Task: estimate the HSE result for Ba1 Cu2 Sb2 (space group P4/nmm, No. 129).
Answer: average volume per atom 24 Å3/atom

Q: What does GGA-PBEsol give for Ge1 Lu1 S1 (space group P4/nmm, No. 129)?
A: The average volume per atom is 19 Å3/atom.

Task: estimate the r²SCAN result for Cu1 Si1 Y1 (space group P4/nmm, No. 129).
Answer: average volume per atom 18 Å3/atom
In experiments on Cu1 Si1 Y1 (P63/mmc), the volume is 18.49 Å³/atom (diffraction).

Task: estimate the rev-vdW-DF2 result for B1 La1 Pt1 Rh2 (space group P4/mmm, No. 123).
Answer: average volume per atom 16 Å3/atom

Task: estimate the MACE-MPA-0 (machine-learned potential) result for rutile GeO2 (space group P42/mnm).
Answer: average volume per atom 10 Å3/atom
In experiments on GeO2 (P42/mnm), the volume is 9.21 Å³/atom (diffraction).

Task: estimate the GGA-PBEsol result for In3GaAlSb5 (space group R3m).
Answer: average volume per atom 32 Å3/atom

Q: What does DFT-LDA give for Ir2 Sc3 Zn1 (space group P4/mmm, No. 123)?
A: The average volume per atom is 16 Å3/atom.

Task: estimate the GGA-PBEsol result for BaPtIn5 (space group P4/mmm).
Answer: average volume per atom 25 Å3/atom

Q: What does r²SCAN give for InAl3As4 (space group Pmm2)?
A: The average volume per atom is 24 Å3/atom.

Q: What does r²SCAN give for Li2 Mg1 S4 Sb1 (space group I-42m, No. 121)?
A: The average volume per atom is 23 Å3/atom.

Task: estimate the SevenNet-0 (machine-learned potential) result for PdCd (space group Pnma).
Answer: average volume per atom 18 Å3/atom
When PdCd (P4/mmm) is measured, the volume is 16.64 Å³/atom (diffraction).

Q: What does HSE06+D3(BJ) give for Mo1 S2 Se2 V1 (space group P3m1, No. 156)?
A: The average volume per atom is 18 Å3/atom.

Task: estimate the r2SCAN-L result for anti-rutile Ti2N (+0.75% axial strain in the [110] direction).
Answer: average volume per atom 12 Å3/atom
As measured, unstrained Ti2N (P42/mnm) has a volume of 12.37 Å³/atom (diffraction).

Q: What does GGA-PBEsol give for ErAu5 (space group F-43m)?
A: The average volume per atom is 19 Å3/atom.

Q: What does r²SCAN give for LiScAuTl (space group F-43m)?
A: The average volume per atom is 18 Å3/atom.

Task: estimate the SCAN+rVV10 result for O2 Si1 (space group P2_1, No. 4) (16 GPa).
Answer: average volume per atom 11 Å3/atom
In the lab, O2 Si1 (P3221) at ambient pressure shows a volume of 12.55 Å³/atom (diffraction).

Q: What does GGA-PBEsol give for HgAl2Se2 (space group R-3m) (remark: doubtful: it relaxed to a cell whose proportions differ from the given one's by over 8%)?
A: The average volume per atom is 27 Å3/atom.

Task: estimate the r²SCAN result for Ta2NbAl9 (space group Fmmm).
Answer: average volume per atom 16 Å3/atom

Q: What does PET-OMAD-S (machine-learned potential) give for C4 Mo1 Nb1 Ta2 (space group Pmmm, No. 47)?
A: The average volume per atom is 11 Å3/atom.

Task: estimate the r2SCAN-L result for In1 Pt6 Ti1 (space group P4/mmm, No. 123).
Answer: average volume per atom 16 Å3/atom

Q: What does GGA-PBEsol give for Sn3SiS8 (space group P-4)?
A: The average volume per atom is 26 Å3/atom.

Task: estimate the SevenNet-l3i5 (machine-learned potential) result for TmLa2O4I (space group P4/mmm).
Answer: average volume per atom 20 Å3/atom

Q: What does PET-OMat-S (machine-learned potential) give for Au1 Ga1 Zr2 (space group Pmmm, No. 47)?
A: The average volume per atom is 19 Å3/atom.

Task: estimate the r²SCAN result for Ca3 Mg3 Zn2 (space group P-62m, No. 189).
Answer: average volume per atom 27 Å3/atom

Q: What does TM give for HfRuIrGa (space group F-43m)?
A: The average volume per atom is 15 Å3/atom.

Q: What does r2SCAN+rVV10 give for Al2 As1 In2 P3 (space group P3m1, No. 156)?
A: The average volume per atom is 23 Å3/atom.

Task: estimate the DFT-LDA result for N3 Y4 (space group I4/mmm, No. 139).
Answer: average volume per atom 16 Å3/atom

Task: estimate the GGA-PBEsol result for Ag2 Ba1 Ca1 Cu2 (space group P-3m1, No. 164).
Answer: average volume per atom 23 Å3/atom

Task: estimate the r2SCAN+rVV10 result for Cu1 Ru2 Zn1 (space group P4mm, No. 99).
Answer: average volume per atom 13 Å3/atom

Task: estimate the vdW-DF2 result for Ga3 Hf2 Ir3 Mg3 Ti1 (space group Imm2, No. 44) (+3.6% biaxial strain parallel to (001)).
Answer: average volume per atom 17 Å3/atom

Q: What does HSE give for Cd1 Hg3 S1 Se3 (space group Pm, No. 6)?
A: The average volume per atom is 29 Å3/atom.

Task: estimate the MACE-MPA-0 (machine-learned potential) result for Be1 Li2 Se4 Sn1 (space group I-4, No. 82).
Answer: average volume per atom 23 Å3/atom